{"compound": "trigonal Se", "space_group": "P3₁21, No. 152", "method": "PET-OMat-S+D3(BJ) (machine-learned potential)", "volume per atom [Å^3/atom]": 25.3, "lab value": "volume 26.10 Å³/atom (diffraction)"}
{"compound": "hexagonal Cs₃ClBr₂", "space_group": "P6̄m2, No. 187", "method": "r2SCAN", "volume per atom [Å^3/atom]": 46.6}
{"compound": "tetragonal ordered Hf₀.₅Ti₀.₅O₂", "space_group": "P4̄m2, No. 115", "method": "PET-OMat-S (machine-learned potential)", "volume per atom [Å^3/atom]": 10.7}
{"compound": "AlCl3", "space_group": "R-3c", "method": "PBE", "volume per atom [Å^3/atom]": 21.2, "lab value": "AlCl3 (C2/m): volume 22.09 Å³/atom (diffraction)"}
{"compound": "Al2InN3", "space_group": "Immm", "method": "PET-MAD-S 1.6 (machine-learned potential)", "volume per atom [Å^3/atom]": 9.8}
{"compound": "tetragonal gold indium antimonide (Au₂InSb)", "space_group": "P4/mmm, No. 123", "method": "PBEsol", "volume per atom [Å^3/atom]": 20.8}
{"compound": "Hf3Si3N8", "space_group": "R3", "system": "+1.5% uniaxial strain along [1-100]", "method": "CHGNet 0.3.0 (machine-learned potential)", "volume per atom [Å^3/atom]": 12.0}
{"compound": "γ-CuI", "space_group": "F4̄3m, No. 216", "method": "LDA", "volume per atom [Å^3/atom]": 25.3, "lab value": "volume 27.74 Å³/atom (diffraction)"}
{"compound": "cubic Li₂TlAl intermetallic", "space_group": "Fm3̄m, No. 225", "method": "r²SCAN+rVV10", "volume per atom [Å^3/atom]": 17.6}
{"compound": "trigonal Ge₂Sc₂Te₅", "space_group": "P3̄m1, No. 164", "system": "uniaxially strained by +1% along [11̄00]", "method": "rVV10", "volume per atom [Å^3/atom]": 29.9}
{"compound": "rhombohedral vanadium cobalt nickel silicide (V₂CoNiSi₈)", "space_group": "R3m, No. 160", "system": "biaxial ε_∥ = -1%, (0001) plane", "method": "PET-MAD-S 1.6 (machine-learned potential)", "volume per atom [Å^3/atom]": 13.6}
{"compound": "cubic tantalum germanide (TaGe)", "space_group": "F4̄3m, No. 216", "method": "PET-MAD-S 1.6 (machine-learned potential)", "volume per atom [Å^3/atom]": 24.5}